{"compound": "tetragonal YU2O7", "space_group": "I4, No. 79", "method": "r2SCAN meta-GGA", "average volume per atom [A^3/atom]": 12}
{"compound": "cubic Mg2AuGa", "space_group": "Fm-3m, No. 225", "method": "r2SCAN meta-GGA", "average volume per atom [A^3/atom]": 18}
{"compound": "MgAl2Se4", "space_group": "R-3m", "method": "rev-vdW-DF2", "average volume per atom [A^3/atom]": 24}
{"compound": "triclinic DyPd7Au4", "space_group": "P-1, No. 2", "method": "r2SCAN meta-GGA", "average volume per atom [A^3/atom]": 16}
{"compound": "monoclinic ZrNi3Ge2", "space_group": "C2/m, No. 12", "system": "no spin", "method": "r²SCAN+rVV10", "average volume per atom [A^3/atom]": 14}
{"compound": "TlAlS", "space_group": "P31m", "method": "r²SCAN+rVV10", "average volume per atom [A^3/atom]": 23}
{"compound": "K2MnV2O7", "space_group": "P-421m", "method": "r²SCAN+U", "average volume per atom [A^3/atom]": 17}
{"compound": "tetragonal KLi2SbS4", "space_group": "I-42m, No. 121", "method": "r²SCAN+rVV10", "average volume per atom [A^3/atom]": 23}
{"compound": "K2SiSe3", "space_group": "P-1", "method": "r²SCAN+rVV10", "average volume per atom [A^3/atom]": 30}
{"compound": "orthorhombic Bi2InNbO7", "space_group": "Pmna, No. 53", "method": "HSE06 hybrid DFT", "average volume per atom [A^3/atom]": 14}
{"compound": "tetragonal BaSr4Ca11O16", "space_group": "I4/mmm, No. 139", "method": "r²SCAN0", "average volume per atom [A^3/atom]": 15}
{"compound": "cubic ZrGa3", "space_group": "Pm-3m, No. 221", "method": "r²SCAN+rVV10", "average volume per atom [A^3/atom]": 17, "observed": "ZrGa3 (I4/mmm): volume = 17.21 Å³/atom (diffraction)"}
{"compound": "cubic Ti2ReRu", "space_group": "Fm-3m, No. 225", "method": "r2SCAN meta-GGA", "average volume per atom [A^3/atom]": 15}
{"compound": "hexagonal Li6Pt2Cu", "space_group": "P6/mmm, No. 191", "method": "r2SCAN meta-GGA", "average volume per atom [A^3/atom]": 13}
{"compound": "monoclinic Mn16Rh15GaSi16", "space_group": "Cm, No. 8", "method": "DFT (PBEsol)", "average volume per atom [A^3/atom]": 13}
{"compound": "hexagonal LaAl2", "space_group": "P6/mmm, No. 191", "method": "r2SCAN meta-GGA", "average volume per atom [A^3/atom]": 26}
{"compound": "tetragonal CrTiNbO6", "space_group": "P42nm, No. 102", "method": "r²SCAN+U", "average volume per atom [A^3/atom]": 11}
{"compound": "Ti3Re2Au", "space_group": "P4/mmm", "method": "r2SCAN meta-GGA", "average volume per atom [A^3/atom]": 16}
{"compound": "LiBiGe3Te5", "space_group": "Cm", "method": "r2SCAN meta-GGA", "average volume per atom [A^3/atom]": 29}
{"compound": "Ca3Ti2O7", "space_group": "Cmc21", "method": "HSE06 hybrid DFT", "average volume per atom [A^3/atom]": 12}
{"compound": "monoclinic Hf6IrMo11O48", "space_group": "Cm, No. 8", "method": "r²SCAN+rVV10", "average volume per atom [A^3/atom]": 15}
{"compound": "orthorhombic Ta7B4C4", "space_group": "Immm, No. 71", "method": "r2SCAN meta-GGA", "average volume per atom [A^3/atom]": 11}
{"compound": "Sc8Ti9PtB36", "space_group": "R-3m", "method": "r2SCAN meta-GGA", "average volume per atom [A^3/atom]": 9}
{"compound": "orthorhombic Na2Pd3P3", "space_group": "Immm, No. 71", "method": "r2SCAN meta-GGA", "average volume per atom [A^3/atom]": 17}